{"compound": "monoclinic Mn₂Cu₂TeO₆", "space_group": "C2/m", "method": "r2SCAN", "remark": "not the ground state", "cell volume per atom [Å³/atom]": 13.9}
{"compound": "tetragonal AlFeSc₂C", "space_group": "P4/mmm", "system": "P = 12 GPa", "method": "MACE-MPA-0 (machine-learned potential)", "cell volume per atom [Å³/atom]": 13.8}
{"compound": "beta-MoGe₂", "system": "ε_[100] = +3%, uniaxial", "method": "r2SCAN", "cell volume per atom [Å³/atom]": 15.3, "experimental value": "unstrained MoGe2 (Pnma): volume = 15.65 Å³/atom (diffraction)"}
{"compound": "hexagonal SnPbAg₂O₄", "space_group": "P6̄m2", "method": "MACE-MPA-0 (machine-learned potential)", "cell volume per atom [Å³/atom]": 17.5}
{"compound": "Ce2CuRuSi2", "space_group": "P-4m2", "system": "+0.75% biaxial strain in the (001) plane", "method": "SevenNet-l3i5 (machine-learned potential)", "cell volume per atom [Å³/atom]": 19.4}
{"compound": "monoclinic ordered InP₀.₆As₀.₄", "space_group": "C2", "method": "HSE06", "cell volume per atom [Å³/atom]": 26.7}
{"compound": "cubic Cu₆LuO₈", "space_group": "Fm3̄m", "method": "SevenNet-l3i5 (machine-learned potential)", "cell volume per atom [Å³/atom]": 13.3}
{"compound": "In4Al3NAs6", "space_group": "R3m", "system": "+1.5% biaxial strain in the (0001) plane", "method": "PBEsol", "cell volume per atom [Å³/atom]": 24.5}
{"compound": "monoclinic Ta₂BiGaO₈", "space_group": "Cm", "method": "PBEsol", "cell volume per atom [Å³/atom]": 12.6}
{"compound": "monoclinic Y₂OIBr", "space_group": "C2/m", "method": "r2SCAN+D3(BJ)", "cell volume per atom [Å³/atom]": 27.4}
{"compound": "triclinic ordered InAs₀.₄P₀.₄Sb₀.₂", "space_group": "P1", "system": "P1 chemical order, 56% hetero-pairs", "method": "HSE06", "cell volume per atom [Å³/atom]": 28.4}
{"compound": "orthorhombic Ni₄FeMn", "space_group": "Pmmm", "method": "MACE-MPA-0 (machine-learned potential)", "cell volume per atom [Å³/atom]": 11.5}
{"compound": "monoclinic ordered Zn₀.₃₇₅Cd₀.₆₂₅S", "space_group": "Pm", "method": "PBEsol", "cell volume per atom [Å³/atom]": 22.6}
{"compound": "orthorhombic NbTa₂Ti₃Ge₄", "space_group": "Amm2", "system": "biaxially strained by +2% in the (001) plane", "method": "PBEsol", "cell volume per atom [Å³/atom]": 16.3}
{"compound": "tetragonal InAuGeS₄", "space_group": "I4̄", "method": "PBEsol+D3", "cell volume per atom [Å³/atom]": 22.5}
{"compound": "cubic InNi₂U", "space_group": "Fm3̄m", "system": "biaxially strained by +2.4% in the (001) plane", "method": "r2SCAN+rVV10", "cell volume per atom [Å³/atom]": 16.8}